DFT-PBE predicts that trigonal LiNbO₃ (remark: doubtful) has a directional harmonic mean hole mass ⟨1/mh*⟩⁻¹ of 1.909 m₀.
PET-OMAD-S (machine-learned potential) predicts that CoSbS (P2₁3) (-0.5% uniaxial strain parallel to [001]) has an elastic strain energy of 0.311 meV per atom and a uniaxial stress (tension positive) of -1.249 GPa.
r²SCAN+D3(BJ) predicts that ZrPtS4 (P2/m) (+1.5% biaxial strain in the (100) plane, other dimensions held) has a CBM effective mass of 0.47 m₀.
PET-OMAD-S (machine-learned potential) predicts that CuZr₂ (C2/m) ((010) plane strained biaxially by -2.4%) has an elastic strain energy of 9.399 meV per atom and an avg. in-plane stress (+ = tension) of -3.367 GPa.
rev-vdW-DF2 predicts that NiTiCl6 (R3) has a largest on-site spin moment of 1.388 Bohr magnetons.
DFT-PBEsol gives β-Co a N(E) within ~0.2 eV of EF of 1.144 states/eV per atom, a Fermi velocity averaged over the Fermi surface of 3.727 10⁵ m/s, a spin polarisation in the vicinity of the Fermi level of -73.64 %, a largest on-site spin moment of 1.585 Bohr magnetons, a directionally averaged bare plasma frequency of 7.516 eV and a ⟨ρλ⟩ (orientational average) of 4.430 10⁻¹⁶ Ω m². Measurements on Co (P63/mmc) find a plasma energy of 3.97 eV (Drude fit by eye to infrared optical constants) and a product of resistivity and mean free path of 12.2 10⁻¹⁶ Ω m² (film, by Fuchs' model, Fuchs-Sondheimer fit of resistivity against thickness). Measurements on Co (cubic close-packed (fcc), nanocrystalline, Fm-3m) find an ordered moment of 1.8 μB (film, 21.6 nm, for Co, 300 K, SQUID magnetometry).
DFT-PBE predicts that InAlP₂ (P3m1) ((0001) plane strained biaxially by +0.5%) (remark: without LO-TO splitting) has a highest optical phonon frequency at Γ of 420 1/cm.
PBEsol+D3 gives In₄As₃Sb (Amm2) ((001) plane strained biaxially by -1.5%) a V/N of 29.3 Å³ per atom.
LAK predicts that Al₃PAsSb (P3m1) ((0001) plane strained biaxially by -4.5%) has an elastic strain energy of 53.37 meV per atom and an avg. in-plane stress (+ = tension) of -8.195 GPa.
DFT-PBE gives Sn2ZrHfO6 (P4/mmm) (remark: doubtful) a directional harmonic mean hole mass ⟨1/mh*⟩⁻¹ of 0.407 m₀.
AM05 predicts that MnB₂ (P6/mmm) ((112̄0) plane strained biaxially by -1.2%) (remark: not the ground state) has a net magnetic moment μ of 0.59 μB per atom. When unstrained MnB2 (AlB2 type, P6/mmm) is measured, the saturation moment per atom is 0.0833 μB (bulk magnetic measurements).
SevenNet-l3i5 (machine-learned potential) predicts that cubic CsPbBr₃ has a wavenumber of the lowest-lying optical phonon at the Brillouin zone centre (negative if imaginary) of 14.10 1/cm.
DFT (r2SCAN) predicts that TaSnS₂ (P6₃/mmc) has a wavenumber of the lowest-lying optical phonon at the Brillouin zone centre (negative if imaginary) of 18.31 1/cm.
DFT (r2SCAN) predicts that K6FeO4 (P63mc) has a net magnetic moment μ of 0.43 μB per atom.
LAK gives NbMoO₅ (Amm2) (at 8 GPa) a N(E) within ~0.2 eV of EF of 0.118 states/eV per atom, a spin polarisation in the vicinity of the Fermi level of 75.85 % and a largest on-site spin moment of 0.923 Bohr magnetons.
DFT-PBEsol gives VC (P6̄m2) ((0001) plane strained biaxially by -2%) a V/N of 8.8 Å³ per atom. As measured, unstrained VC (Fm-3m) has a volume of 9.14 Å³/atom (diffraction).
DFT-PBEsol predicts that Cd₅S₄Se (R3m) ((101̄0) plane strained biaxially by -1.6%) has an elastic strain energy of 3.562 meV per atom and an avg. in-plane stress (+ = tension) of -1.264 GPa.
DFT-PBEsol predicts that WCu (R3̄m) (biaxially strained by -2.25% in the (0001) plane, cell otherwise fixed) has a nearest-neighbor distance averaged over all atoms of 2.617 Å, a min. Cu–1NN distance of 2.617 Å and a maximum first-shell bond length around copper of 2.705 Å.
DFT-PBEsol predicts that TiO₂ (Fd3̄m) has an energy difference ΔE with respect to the P6222 phase of -9.39 meV per atom.
PBEsol+D3(BJ) gives an ultrathin sheet of Ga₂SeS (remark: doubtful) an E_vac − E_VBM of 6.06 eV.
DFT-PBE gives HfTa₂NbN₄ (Cmmm) an a of 6.285 Å, a lattice constant b of 8.887 Å, a unit cell dimension c of 3.150 Å, a ρ_calc of 13.01 g/cm^3, a nearest-neighbor distance averaged over all atoms of 2.215 Å and a min. Nb–1NN distance of 2.235 Å.
DFT-PBE gives MgZnO₂ (P3m1) ((0001) plane strained biaxially by +1.6%) an a of 3.353 Å, a unit cell dimension c of 5.117 Å, a ρ_calc of 4.056 g/cm^3, a nearest-neighbor distance averaged over all atoms of 2.008 Å, a min. Zn–1NN distance of 2.016 Å and a maximum first-shell bond length around zinc of 2.021 Å.
PBE+U predicts that BaMn₂Al₂O₆ (I4̄2m) has a ΔHf of -2.57 eV per atom.
PBE+D3 predicts that BiSb₃Se₄Te₂ (Pm) ((001) plane strained biaxially by +1.5%) has a V/N of 30.4 Å³ per atom.